Calculated properties

We ran OFR2 on cubic Be3 Fe1 (Pm-3m, cubic) (remark: the magnetic order is undecided) and found that its net magnetic moment μ is 0.41 μB/atom.
We ran DFT-HSE06 on ScAsO3 (Pnma) and found that its formation energy per atom is -2.37 eV atom⁻¹.
When rhombohedral As2 Ge1 Te4 (R-3m, rhombohedral) (NM calculation) is calculated with r2SCAN+rVV10, the crystal density is 6.32 g/cm3 and the E_coh per atom is 2.89 eV atom⁻¹. In experiments on As2 Ge1 Te4 (trigonal, R-3m), the density is 6.26 g/cm³ (X-ray density).
We ran r2SCAN+rVV10 on the cubic Co2 Hg1 S4 (111) surface (Fd-3m, cubic) (NM calculation) (remark: may be polar) and found that its specific surface energy is 1.21 J/m2.
When cubic Cu3 La1 O12 Ru4 (Im-3, cubic) is calculated with DFT-r2SCAN, the average volume per atom is 10.4 Å3/atom.
When monoclinic strontium monoaluminate is calculated with evGW0 from r2SCAN, the Eg^dir (evGW₀) is 7.76 eV. When it is measured, the band gap is 6.5 eV.
When B20 manganese monogermanide (u: 6.4, double counting: fixed, bands: r2scan, kelvin: 600) is calculated with r2SCAN+DMFT at 600 K with U = 6.4 eV and a fixed double counting, the smaller of the magnetic-ion shares of the valence and conduction band edge states in DMFT, taken as 0 when no gap exists or a wide band sets it is 0.00 %.
When rhombohedral Ga2 N3 Zr5 (R-3m, rhombohedral) is calculated with DFT-r2SCAN, the shear modulus is 107 GPa and the tensile modulus is 266 GPa.
We ran r2SCAN+rVV10 on the triclinic H1 I3 (100) surface (P-1, triclinic) and found that its specific surface energy is 0.17 J/m2.
When tetragonal In8 Ir1 Sc2 (P4/mmm, tetragonal) is calculated with DFT-r2SCAN, the average volume per atom is 22.2 Å3/atom.
When orthorhombic Mg1 Mn1 N2 (Pnma, orthorhombic) is calculated with DFT-r2SCAN, the net magnetic moment μ is 0.00 μB/atom.
We ran AMSET (on r2SCAN's bands) on AgZn2GaS4 (I-42m) and found that its electron mobility (μe) of the cell's absorber is 315.2 cm² V⁻¹ s⁻¹ and its hole mobility μp in the solar cell is 19.8 cm² V⁻¹ s⁻¹.
We ran r2SCAN+rVV10 on the chalcopyrite-type CuPN2 (102) surface and found that its specific surface energy is 1.93 J/m2.
When B4C (Cm) is calculated with DFT-HSE06, the calculated E_gap is 3.80 eV. As measured, B4C (icosahedral, R-3m) has a band gap of 2.0 eV.
When cubic Fe13 Si3 (Pm-3m, cubic) is calculated with DFT-r2SCAN, the bulk modulus K is 178 GPa.
When tetragonal Ni11 Zr9 (I4/m, tetragonal) is calculated with DFT-r2SCAN, the Fermi-level density of states normalized to its average on the emptier side is 0.667 and the mean DOS on the emptier side of the Fermi level is 0.87 per eV per atom.
When orthorhombic Fe2 Ga1 (Pnma, orthorhombic) is calculated with DFT-r2SCAN, the calculated E_gap is 0.00 eV.
When triclinic Al1 K1 O8 Si3 (P-1, triclinic) is calculated with DFT-r2SCAN, the formation energy per atom is -3.05 eV atom⁻¹. When Al1 K1 O8 Si3 (P-1) is measured, the formation enthalpy is -3974.6 kJ/mol (microcline, 298.15 K).
We ran DFT-r2SCAN on the orthorhombic Ca1 La3 Pt2 (010) surface (Pmc21, orthorhombic) and found that its specific surface energy is 0.57 J/m2.
We ran DFT-r2SCAN on triclinic Li1 Nb2 O5 (P1, triclinic) and found that its formation energy per atom is -2.74 eV atom⁻¹.
When hexagonal Au2 Bi3 (P63/mmc, hexagonal) is calculated with DFT-r2SCAN, the net magnetic moment μ is 0.00 μB/atom.
We ran DFT-r2SCAN on the hexagonal Gd1 Ge1 Zn1 (0001) surface (P63/mmc, hexagonal) and found that its specific surface energy is 1.45 J/m2.
When orthorhombic Ni3 Sn5 Sr2 (Ibam, orthorhombic) is calculated with DFT-r2SCAN, the net magnetic moment μ is 0.00 μB/atom.
When the (110) surface of Sm3Mg2Al (P4/mmm) is calculated with DFT-r2SCAN, the specific surface energy is 1.02 J/m2.